Computed values

formula & symmetry & system & method & remark & result & lab value \\
\hline
Sc$_{3}$MgNi$_{4}$ & R$\bar{3}$m, #166 & - & DFT (r2SCAN) & - & spin polarisation of the current, negative for the minority spin 0.00 %; lowest plasma frequency of any direction 5.42 eV; highest plasma frequency of any direction 5.50 eV; resistivity times mean free path 8.9 10⁻¹⁶ Ω m²; resistivity times mean free path, along the best axis 8.8 10⁻¹⁶ Ω m²; resistivity times mean free path, along the worst axis 9.1 10⁻¹⁶ Ω m² & - \\
Lu2NS & P63/mmc & (10-13) surface & DFT (r2SCAN) & - & work function 2.87 eV & - \\
inverse spinel Zn2SnO4 & Imma & - & r²SCAN's bands fitted to HSE06's (with spin-orbit coupling) & - & band gap of the bands used, in HSE06 with spin-orbit coupling 2.85 eV & - \\
Sc$_{4}$ZrN$_{5}$ & I4/m, #87 & - & anisotropic Eliashberg theory in r²SCAN & - & superconducting temperature by anisotropic Eliashberg theory in r2SCAN 0.0 K & - \\
Ba$_{7}$As$_{3}$ & P6$_{3}$mc, #186 & - & DFT (r2SCAN) & the magnetic order is undecided & largest atomic moment 0.09 μB; magnetisation 0.03 T; size of the spin polarisation at Fermi level 98 % & - \\
BaCuScS3 & Cmcm & - & an optimally tuned hybrid (PBE-based) & - & tuned share of exact exchange at short range 29.7 %; spread of the Wannier function that it's tuned on 2.45 Å² & - \\
BaCdOTe & P4/nmm, #129 & - & DFT (r2SCAN) & - & formation energy -1.50 eV per atom & - \\
scheelite-type neodymium arsenate & - & - & DFT (r2SCAN) & - & lattice thermal conductivity in its best direction at 300 K by the Boltzmann equation in r2SCAN 9.42 W/(m K) & - \\
ZnHfO$_{3}$ & R$\bar{3}$c, #167 & - & PBE0 & - & volume 11.8 Å³ per atom & - \\
chalcopyrite-type zinc germanium phosphide & - & - & DFT (r2SCAN) & - & lattice thermal conductivity along a at 300 K by the Boltzmann equation in r2SCAN 41.52 W/(m K); lattice thermal conductivity along b at 300 K by the Boltzmann equation in r2SCAN 41.52 W/(m K); lattice thermal conductivity along c at 300 K by the Boltzmann equation in r2SCAN 41.68 W/(m K); free path beyond which half of the heat is carried at 300 K by the Boltzmann equation in r2SCAN 508.6 nm; mean lattice thermal conductivity with one isotope of each element at 300 K by the Boltzmann equation in r2SCAN 45.19 W/(m K); share of the heat-carrying phonons' scattering that is by four-phonon collisions at 300 K by the Boltzmann equation in r2SCAN 8.5 % & thermal conductivity = 35 W/(m K) (in the basal plane, 300 K), thermal conductivity = 36 W/(m K) (chalcopyrite, single crystal, along c) \\
Cd$_{4}$ZnTe$_{5}$ & R3m, #160 & - & HSE06+D3 & - & formation energy -0.47 eV per atom & - \\
Ga$_{2}$GeO$_{5}$ & Pnnm, #58 & - & r²SCAN, harmonic & - & lowest optical phonon at Γ (negative if imaginary) by r2SCAN 23 cm⁻¹; highest phonon at Γ without the LO shift by r2SCAN 948 cm⁻¹; lowest phonon among the waves that double the cell (negative if imaginary) by r2SCAN 48 cm⁻¹; most imaginary phonon (negative, or 0 if there is none) by r2SCAN 0 cm⁻¹; top of the phonon spectrum by r2SCAN 948 cm⁻¹; mean phonon frequency by r2SCAN 406 cm⁻¹ & - \\
LaSnGe & Cmcm, #63 & - & r²SCAN+rVV10 & - & computed band gap 0.00 eV & - \\
Ba$_{2}$SnS$_{3}$F$_{2}$ & Pnma, #62 & - & DFT (r2SCAN) & - & bulk modulus 43 GPa & - \\
In$_{2}$SeS & P3m1, #156 & (11$\bar{2}$0) surface & r²SCAN+rVV10 & perhaps lowered by a distortion & surface energy 0.36 J/m² & - \\
perovskite Ti$_{3}$AlC & - & - & G0W0 from r²SCAN & - & lifetime of electrons at 2 eV by G0W0 2.8 fs; inelastic mean free path of electrons at 2 eV by G0W0 0.5 nm; inelastic mean free path of electrons at 5 eV by G0W0 0.5 nm; lifetime of holes at 2 eV by G0W0 6.3 fs; inelastic mean free path of holes at 2 eV by G0W0 1.1 nm & - \\